{"formula": "hexagonal B6CrV2", "sg": "P6/mmm", "xc": "SevenNet-0 (machine-learned potential)", "volume per atom [A^3/atom]": 8}
{"formula": "Zr4FeAg", "sg": "P4/mcc", "xc": "PBEsol", "volume per atom [A^3/atom]": 19}
{"formula": "cubic CrNb3", "sg": "Fm-3m", "xc": "r2SCAN", "volume per atom [A^3/atom]": 16}
{"formula": "monoclinic SSeSn", "sg": "C2/c", "xc": "HSE06+D3", "volume per atom [A^3/atom]": 25}
{"formula": "tetragonal La2MgO6Si", "sg": "I4/m", "xc": "HSE06", "volume per atom [A^3/atom]": 11}
{"formula": "TiSiO4", "sg": "P-421m", "xc": "MACE-MPA-0+D3(BJ) (machine-learned potential)", "volume per atom [A^3/atom]": 9}
{"formula": "monoclinic CdPb4S3Te2", "sg": "C2/m", "xc": "r2SCAN", "volume per atom [A^3/atom]": 28}
{"formula": "Cs2PdH4", "sg": "P42/mnm", "xc": "r2SCAN", "volume per atom [A^3/atom]": 24}
{"formula": "tetragonal Ag2BInSe4", "sg": "I-4", "xc": "PBEsol", "volume per atom [A^3/atom]": 23}
{"formula": "Sc3As2S", "sg": "Immm", "xc": "r2SCAN", "volume per atom [A^3/atom]": 20}
{"formula": "orthorhombic CrFe2Mo3", "sg": "Amm2", "xc": "MACE-MPA-0 (machine-learned potential)", "volume per atom [A^3/atom]": 14}
{"formula": "Mg2Pd5PtB", "sg": "I4mm", "xc": "r2SCAN", "volume per atom [A^3/atom]": 15}
{"formula": "orthorhombic GePtYb", "sg": "Pnma", "xc": "PBEsol", "volume per atom [A^3/atom]": 19}
{"formula": "RbCuO2", "sg": "Cmcm", "xc": "HSE06", "volume per atom [A^3/atom]": 20, "experiment": "volume 19.50 Å³/atom (diffraction)"}
{"formula": "cubic MnNiSn", "sg": "F-43m", "xc": "r2SCAN", "volume per atom [A^3/atom]": 17}
{"formula": "tetragonal AgAl3Y4", "sg": "P4/mmm", "xc": "PET-MAD-S 1.6 (machine-learned potential)", "volume per atom [A^3/atom]": 24}